{"compound": "Ba2YNbO6", "space_group": "Fm-3m", "system": "-0.75% uniaxial strain along [111]", "expt.": "unstrained Ba2YNbO6 (Fm-3m): a = 8.441 Å (X-ray powder diffraction); unstrained Ba2YNbO6 (Fm-3m): density 6.11 g/cm³", "method": "PBE", "unit-cell edge length a [Å]": 8.495, "mass density [g/cm3]": 5.986, "mean nearest-neighbour (NN) spacing [Å]": 2.225, "minimum first-shell distance around Y [Å]": 2.242, "distance from Y to its farthest first-shell neighbor [Å]": 2.242, "strain averaged over the two transverse directions [%]": 0.221}
{"compound": "trigonal LaCrSeO6", "space_group": "P-31c", "method": "PBE+U", "formation energy [eV per atom]": -2.33}
{"compound": "rhombohedral Cs2Ni3ZrF12", "space_group": "R-3m", "method": "PET-OMat-S (machine-learned potential)", "remark": "without LO-TO splitting", "ω_max(Γ) [cm^-1]": 579}
{"compound": "tetragonal strontium stannate", "space_group": "P4/mbm", "expt.": "SrSnO3 (Pnma): band gap 3.93 eV", "method": "HSE06@PBE", "theoretical energy band gap [eV]": 3.65}
{"compound": "Cu2CoNi", "space_group": "I-4m2", "method": "PBEsol", "mass density [g/cm3]": 9.366, "mean nearest-neighbour (NN) spacing [Å]": 2.480, "unit-cell edge length a [Å]": 3.528, "cell length c [Å]": 6.972, "mean Cu-site bond distance (CN = 12) [Å]": 2.485}
{"compound": "defect chalcopyrite CdAl2Te4", "method": "SevenNet-l3i5 (machine-learned potential)", "average volume per atom [A^3/atom]": 33.9}
{"compound": "rhombohedral ordered Hf1.5Ti1.5N2", "space_group": "R32", "system": "8 GPa", "method": "PBEsol", "average volume per atom [A^3/atom]": 11.9}
{"compound": "monoclinic ZrPd2NiGe4", "space_group": "Pm", "method": "PBE", "average volume per atom [A^3/atom]": 17.2}
{"compound": "AlSbO3", "space_group": "Pm-3m", "method": "MACE-MPA-0 (machine-learned potential)", "average volume per atom [A^3/atom]": 10.9}
{"compound": "orthorhombic NbRe3", "space_group": "Cmmm", "method": "r²SCAN+SOC", "mean density of states in a window of roughly ±0.2 eV centred on E_F [states/eV per atom]": 0.918, "average Fermi velocity [10⁵ m/s]": 5.192}
{"compound": "SnSi7", "space_group": "P3m1", "system": "on the lattice of GeSi7", "method": "r²SCAN", "mean nearest-neighbour (NN) spacing [Å]": 2.334, "mean Sn-site bond distance (CN = 4) [Å]": 2.475}
{"compound": "indium monotelluride", "system": "2D slab, using the InSe cell parameters", "method": "HSE06@PBE", "ionization energy [eV]": 5.34}
{"compound": "orthorhombic Pb3HfTi2O9", "space_group": "Pmm2", "method": "MACE-MPA-0 (machine-learned potential)", "minimum optical phonon frequency ω_min at the Γ point (imaginary modes negative) [cm^-1]": 32.50}
{"compound": "PdNiGe2", "space_group": "Pmn21", "system": "+1% uniaxial strain along [001]", "method": "PBE", "mean density of states in a window of roughly ±0.2 eV centred on E_F [states/eV per atom]": 0.341, "energy relative to the unstrained structure [meV/atom]": 0.494, "longitudinal stress in uniaxial tension (+) or compression (−) [GPa]": 0.908}
{"compound": "monoclinic SnPtS4", "space_group": "P2/m", "system": "(100)-plane biaxial strain: +1%, cell clamped out of plane", "method": "GW (G0W0 from PBE)", "theoretical lowest direct bandgap [eV]": 1.695}
{"compound": "Lu4ZrO4Se4", "space_group": "C2/m", "method": "PBE", "average volume per atom [A^3/atom]": 18.8}
{"compound": "ferroelectric LiNbO3", "space_group": "R3c", "system": "-0.5% biaxial strain in the (10-10) plane", "expt.": "unstrained LiNbO3 (R3c): static permittivity 28 (single crystal, along polar axis)", "method": "PBEsol", "static dielectric constant ε_0": 38.6}
{"compound": "zinc blende gallium arsenide", "space_group": "F-43m", "system": "(110) in-plane biaxial strain of +2.4%", "method": "bond-order (force field)", "energy relative to the unstrained structure [meV/atom]": 11.78, "mean in-plane stress σ_∥ (positive = tensile) [GPa]": 3.384}
{"compound": "NaFeAs", "space_group": "P4/nmm", "system": "+1.2% biaxial strain in the (001) plane", "method": "MACE-MPA-0 (machine-learned potential)", "average volume per atom [A^3/atom]": 17.0}
{"compound": "SiGe", "space_group": "R3m", "system": "-2% biaxial strain in the (11-20) plane", "method": "PBEsol", "strain along the (11-20) plane normal [%]": 1.082}
{"compound": "trigonal InAl2Sb3", "space_group": "P3m1", "method": "LDA", "theoretical lowest direct bandgap [eV]": 0.723}
{"compound": "NiAs-type NiBi", "space_group": "P63/mmc", "method": "PBE", "remark": "without LO-TO splitting", "ω_max(Γ) [cm^-1]": 204}
{"compound": "monoclinic LaLuTa2O8", "space_group": "C2", "method": "LDA", "remark": "doubtful: it includes the strain energy of another functional's geometry", "formation energy [eV per atom]": -3.60}
{"compound": "bcc indium", "system": "-1% [111] uniaxial strain", "method": "SevenNet-l3i5 (machine-learned potential)", "energy relative to the unstrained structure [meV/atom]": -0.019, "longitudinal stress in uniaxial tension (+) or compression (−) [GPa]": 0.022}